[r²SCAN] Ag1 Bi2 Pt1 (P-3m1): formation energy = -0.14 eV/atom
[GGA-PBEsol] Al1 Mo1 Ti2, (110)-oriented film, approximately 14 Å thick, with Nb on the outermost Ti sites: DOS within ~0.2 eV of EF = 0.817 states/eV per atom
[mBJ] Sn2SiGeO8 (C2), neutral Ge-on-Sn antisite, 24-atom cell: theoretical largest eigenvalue gap in the neighborhood of the Fermi level = 5.213 eV, theoretical E_gap (HOMO-LUMO) = 5.213 eV
[GGA-PBEsol] MgGeO3 ilmenite: cell volume per atom = 9.8 Å^3/atom; vs measured: volume = 9.67 Å³/atom (diffraction)
[HISS] Al1 Co1 La2 O6 (R-3): theoretical band gap = 5.10 eV
[BEEF-vdW] RuCo5Al6 (C2/m): DOS within ~0.4 eV of EF = 0.340 states/eV per atom
[MACE-MPA-0 (machine-learned potential)] Co3 Ni5 (Pmm2), neutral nickel monovacancy (site 3 of 5), 32-site supercell, μ_Co at the Co-rich limit: ΔEf = 1.53 eV
[HSE] MgZn5S5Se (R3m), neutral Se interstitial, 48-atom cell: theoretical largest eigenvalue gap in the neighborhood of the Fermi level = 2.419 eV, theoretical E_gap (HOMO-LUMO) = 2.419 eV
[SOGGA] Co1 Ni1 Pd1 Pt1 (I-4m2) (remark: doubtful: it includes the strain energy of another functional's geometry): formation energy = -0.02 eV/atom
[HSE] O5 Ta2 (Cmmm), substitutional yttrium impurity at the tantalum site, 1 in every 8 substituted (remark: doubtful: it includes the strain energy of another functional's geometry): substitution energy E_sub = 4.29 eV
[PET-MAD-S 1.6 (machine-learned potential)] F6 Lu1 Rb3 (C2/m): formation energy = -3.58 eV/atom
[rVV10] TiMo3Se2Te6 (P3m1), P substituting for Te (site 1 of 6), 1 in 18: substitution energy E_sub = 0.35 eV
[r²SCAN] RbTlCdSe2 (C2/m), (010) surface, 8.8 Å film: valence band maximum below the vacuum level = 4.28 eV
[vdW-DF2] In2 Se1 Te1 (P63mc), 2D sheet, 2-layer stack (remark: doubtful: the gap is so narrow that the bands may be inverted): hole eff. mass (directional harmonic avg.) = 1.446 mₑ
[r²SCAN] Cd4 S6 Se1 Zn3 (R3m), neutral cadmium monovacancy (site 1 of 4), 42-site supercell: average outward displacement of the defect's nearest neighbors = -0.185 Å, maximum displacement of a host atom from its unrelaxed position = 0.191 Å
[vdW-DF-cx] Rh3 V1 (Pm-3m), substitutional cobalt impurity at the vanadium site, 1 in every 8 substituted: DOS within ~0.4 eV of EF = 0.879 states/eV per atom, spin polarization near the Fermi level = -4.98 %, net spin magnetisation per cell = 3.487 μ_B, largest on-site spin moment = 1.968 μ_B
[r²SCAN] Au3 Cu2 In3 Pd1 (P-62m): cell volume per atom = 17.3 Å^3/atom
[GGA-PBEsol] Ca2 Ir1 La1 (Pnma), (010) slab, slab thickness = 14.4 Å: DOS within ~0.2 eV of EF = 0.859 states/eV per atom
[r²SCAN] Ag1 In1 Ni4 (F-43m) (remark: not the ground state; doubtful): a = 6.785 Å
[r2SCAN+rVV10] Mg1 Ni2 Sc3 (P4/mmm), (110) slab, slab thickness = 4.4 Å: E_surf = 1.34 J m-2
[HSE] MgSiO3 post-perovskite (Cmcm), Cr substituting for Si, 1 in 12: theoretical largest eigenvalue gap in the neighborhood of the Fermi level = 2.664 eV, theoretical E_gap (HOMO-LUMO) = 2.664 eV, net spin magnetisation per cell = 2 μ_B, largest on-site spin moment = 1.800 μ_B; vs measured: undoped MgSiO3 (enstatite, Pbca): band gap = 8.8 eV (300 K, normal-incidence specular reflectance)
[MS1] Cr1 F6 Fe1 Tl2 (I4/mmm), substitutional zinc impurity at the thallium site, 1 in every 6 substituted (remark: doubtful: it includes the strain energy of another functional's geometry): substitution energy E_sub = 1.70 eV
[GFN1-xTB (tight binding)] S1 Ti1 (P63/mmc), substitutional copper impurity at the titanium site, 1 in every 18 substituted: DOS within ~0.4 eV of EF = 3.128 states/eV per atom
[BLYP] MgHgSe2 (Pmn21): theoretical largest eigenvalue gap in the neighborhood of the Fermi level = 0.487 eV, theoretical E_gap (HOMO-LUMO) = 0.487 eV
[HSE] Li3 Na2 O5 Sb1 (Cm): formation energy = -1.75 eV/atom
[r²SCAN] MnSn4Se5 (I4): density = 5.793 g/cm³, nearest-neighbor distance averaged over all atoms = 2.763 Å, a = 9.370 Å, c-axis lattice parameter = 6.038 Å, Se–neighbour distance averaged over the 6 closest atoms = 2.992 Å
[GGA-PBEsol] Hg2 Mg1 Te4 Zn1 (P3m1), substitutional gold impurity at the zinc site, 1 in every 4 substituted: substitution energy E_sub = 1.06 eV
[GGA-PBEsol] Ba2GeO2S2 (P21/m), (010) surface, 9.2 Å film: electron affinity χ = 2.80 eV
[BLYP+SOC] UPtSn (P-62m): DOS within ~0.2 eV of EF = 1.885 states/eV per atom, largest on-site spin moment = 2.021 μ_B, largest orbital moment magnitude on any atom = 2.316 μ_B
[HSE] Co3 Si1 Ti2 (P63/mmc), (10-10) slab, slab thickness = 4.1 Å (remark: doubtful: it includes the strain energy of another functional's geometry): E_surf = 2.82 J m-2
[vdW-DF3-opt2] Nb3 Pt2 Ta3 (R32), (10-10) slab, slab thickness = 10.5 Å: vacuum work function = 4.32 eV
[r2SCAN+SOC] Ag2In2Sn (P4/mbm), (101) surface, 9.1 Å film (remark: doubtful): DOS within ~0.2 eV of EF = 0.360 states/eV per atom